At the r2SCAN level, lanthanum gadolinium tungsten oxide (La3GdW6O24) [P1, #1] (remark: the magnetic order is undecided) shows a highest magnetic moment on any atom of 6.88 μB, a μ_0M of 0.16 T and an energy by which FM order is favored over the best competing order of 0.0 meV per magnetic atom.
According to r2SCAN+U, calcite-type FeBO3 [R-3c] has a highest magnetic moment on any atom of 4.05 μB, a μ_0M of 0.00 T and an energy by which FM order is favored over the best competing order of -111 meV per magnetic atom. When it is measured, the ordered moment is 4.7 μB (for Fe, at 77 K) and the saturation magnetisation is 0.0115 T (300 K, weak ferromagnetic moment).
At the r2SCAN+U level, ZnMnO3 [R-3] shows a highest magnetic moment on any atom of 2.65 μB, a μ_0M of 0.72 T and an energy by which FM order is favored over the best competing order of 5 meV per magnetic atom.
According to r2SCAN+rVV10, VSiSe3 [R-3] has a highest magnetic moment on any atom of 1.81 μB, a μ_0M of 0.00 T and an energy by which FM order is favored over the best competing order of -19 meV per magnetic atom.
According to r2SCAN+U, GdLuFe15Si15O48 [P1, #1] (remark: the magnetic order is undecided) has a highest magnetic moment on any atom of 6.85 μB, a μ_0M of 0.37 T and an energy by which FM order is favored over the best competing order of -3 meV per magnetic atom.
At the r2SCAN level, nickel iridium aluminum boride (Ni13Ir8Al2B6) [Fm-3m, #225] (remark: the magnetic order is undecided) shows a highest magnetic moment on any atom of 1.06 μB, a μ_0M of 0.00 T, an abs(P(E_F)) of 0.00 % and an energy by which FM order is favored over the best competing order of -2 meV per magnetic atom.
According to r2SCAN, Ag7ZnMnGa7O8S8 [P1] has a highest magnetic moment on any atom of 4.21 μB, a μ_0M of 0.00 T and an energy by which FM order is favored over the best competing order of -2 meV per magnetic atom.
At the r2SCAN+U+rVV10 level, Cr4O5F2 [C222_1, #20] shows a highest magnetic moment on any atom of 2.40 μB, a μ_0M of 0.00 T and an energy by which FM order is favored over the best competing order of -38 meV per magnetic atom.
At the PBEsol level, Zr24AsO47 [P1, #1] shows a highest magnetic moment on any atom of 0.23 μB, a μ_0M of 0.00 T and an energy by which FM order is favored over the best competing order of -4 meV per magnetic atom.
At the r2SCAN level, cubic spinel ZnV2O4 (remark: the magnetic order is undecided) shows a highest magnetic moment on any atom of 1.44 μB and a μ_0M of 0.00 T. Experiment gives it an ordered moment of 0.8 μB (for V).
According to r2SCAN, NiAs-type manganese monoantimonide [P6_3/mmc, #194] has a highest magnetic moment on any atom of 3.88 μB, a μ_0M of 1.00 T, an abs(P(E_F)) of 4 % and an energy by which FM order is favored over the best competing order of 80 meV per magnetic atom. When it is measured, the ordered moment is 3.3 μB (NiAs type, powder, for Mn, 293 K, magnetic form factor extrapolated to zero scattering vector, neutron diffraction) and the saturation magnetisation is 0.892 T (298 K).
At the r2SCAN level, ThCoAsN [P4/nmm, #129] (remark: the magnetic order is undecided) shows a highest magnetic moment on any atom of 0.68 μB, a μ_0M of 0.11 T, an abs(P(E_F)) of 33 % and an energy by which FM order is favored over the best competing order of -0.1 meV per magnetic atom.
At the r2SCAN level, uranium hafnium carbide (UHf3C4) [Pm-3m, #221] shows a highest magnetic moment on any atom of 0.68 μB, a μ_0M of 0.12 T, an abs(P(E_F)) of 47 % and an energy by which FM order is favored over the best competing order of 15 meV per magnetic atom.
According to r2SCAN, Th2PO2 [P-3m1] has a highest magnetic moment on any atom of 0.08 μB, a μ_0M of 0.09 T and an abs(P(E_F)) of 12 %.
According to r2SCAN, zirconium iron phosphide (ZrFe4P2) [P4_2/mnm, #136] has a highest magnetic moment on any atom of 2.47 μB, a μ_0M of 1.22 T, an abs(P(E_F)) of 45 % and an energy by which FM order is favored over the best competing order of 37 meV per magnetic atom.
At the r2SCAN+rVV10 level, Li2V7Si4S16 [P1, #1] shows a highest magnetic moment on any atom of 2.36 μB, a μ_0M of 0.00 T and an energy by which FM order is favored over the best competing order of -26 meV per magnetic atom.
At the r2SCAN+U level, HgMnTe3O12 [P2/c, #13] (remark: the magnetic order is undecided) shows a highest magnetic moment on any atom of 2.59 μB, a μ_0M of 0.15 T and an energy by which FM order is favored over the best competing order of 0.0 meV per magnetic atom.
According to r2SCAN+U+rVV10, copper titanium oxide (Cu2Ti5O12) [P-1, #2] (remark: the magnetic order is undecided) has a highest magnetic moment on any atom of 0.72 μB, a μ_0M of 0.11 T and an energy by which FM order is favored over the best competing order of 0.0 meV per magnetic atom.
At the r2SCAN+rVV10 level, La4YAu2Bi intermetallic [P2_12_12_1, #19] (remark: the magnetic order is undecided) shows a highest magnetic moment on any atom of 0.09 μB, a μ_0M of 0.04 T and an abs(P(E_F)) of 2 %.
According to r2SCAN+U+rVV10, CuSi2O5 [Pnma, #62] (remark: the magnetic order is undecided) has a highest magnetic moment on any atom of 0.76 μB, a μ_0M of 0.13 T and an energy by which FM order is favored over the best competing order of 0.0 meV per magnetic atom.
At the r2SCAN+rVV10 level, hafnium vanadium telluride (HfVTe) [P4/nmm, #129] shows a highest magnetic moment on any atom of 1.98 μB, a μ_0M of 0.00 T and an abs(P(E_F)) of 0.00 %.
According to r2SCAN, MnFe4NiAl4 intermetallic [R3m, #160] has a highest magnetic moment on any atom of 3.22 μB, a μ_0M of 0.00 T, an abs(P(E_F)) of 0.00 % and an energy by which FM order is favored over the best competing order of -31.3 meV per magnetic atom.
According to r2SCAN, Lu15TaW7TcO48 [P1, #1] (remark: the magnetic order is undecided) has a highest magnetic moment on any atom of 1.65 μB.
At the r2SCAN level, TiAgAu intermetallic [Pnma, #62] shows a highest magnetic moment on any atom of 0.76 μB, a μ_0M of 0.00 T, an abs(P(E_F)) of 0.00 % and an energy by which FM order is favored over the best competing order of -23 meV per magnetic atom.
According to r2SCAN+U, magnesium iron oxide (Mg7Fe2O9) [C2/m, #12] has a highest magnetic moment on any atom of 3.42 μB, a μ_0M of 0.00 T and an energy by which FM order is favored over the best competing order of -48 meV per magnetic atom.
At the r2SCAN+U level, Mg7GeV15O31(OH) [P1, #1] (remark: the magnetic order is undecided) shows a highest magnetic moment on any atom of 1.54 μB, a μ_0M of 0.12 T and an energy by which FM order is favored over the best competing order of -20 meV per magnetic atom.
According to r2SCAN, niobium molybdenum cobalt silicide (NbMo3Co4Si4) [Pm, #6] (remark: the magnetic order is undecided) has a highest magnetic moment on any atom of 0.64 μB, a μ_0M of 0.19 T, an abs(P(E_F)) of 16 % and an energy by which FM order is favored over the best competing order of 0.0 meV per magnetic atom.
According to r2SCAN, lanthanum copper aluminum oxide (La3CuAl2O9) [P-3c1, #165] has a highest magnetic moment on any atom of 1.04 μB, a μ_0M of 0.00 T and an energy by which FM order is favored over the best competing order of -8 meV per magnetic atom.
At the r2SCAN+rVV10 level, HgMnTe2 [P-4m2] shows a highest magnetic moment on any atom of 4.31 μB, a μ_0M of 0.00 T and an energy by which FM order is favored over the best competing order of -67 meV per magnetic atom.
According to r2SCAN, iron cobalt carbide (FeCo2C) [P-3m1, #164] has a highest magnetic moment on any atom of 2.84 μB, a μ_0M of 0.00 T, an abs(P(E_F)) of 0.00 % and an energy by which FM order is favored over the best competing order of -23 meV per magnetic atom.
At the r2SCAN+U+rVV10 level, orthorhombic lanthanum iron oxide shows a highest magnetic moment on any atom of 3.92 μB, a μ_0M of 0.00 T and an energy by which FM order is favored over the best competing order of -246 meV per magnetic atom. As measured, LaFeO3 (Pnma) has an ordered moment of 4.6 μB (for Fe) and a saturation magnetisation of 0.00829 T (orthoferrite (perovskite), 298 K, weak net moment of canted antiferromagnet).
At the r2SCAN level, scandium oxide (Sc3O) [R-3m, #166] (remark: the magnetic order is undecided) shows a highest magnetic moment on any atom of 0.44 μB, a μ_0M of 0.13 T, an abs(P(E_F)) of 13 % and an energy by which FM order is favored over the best competing order of -1.1 meV per magnetic atom.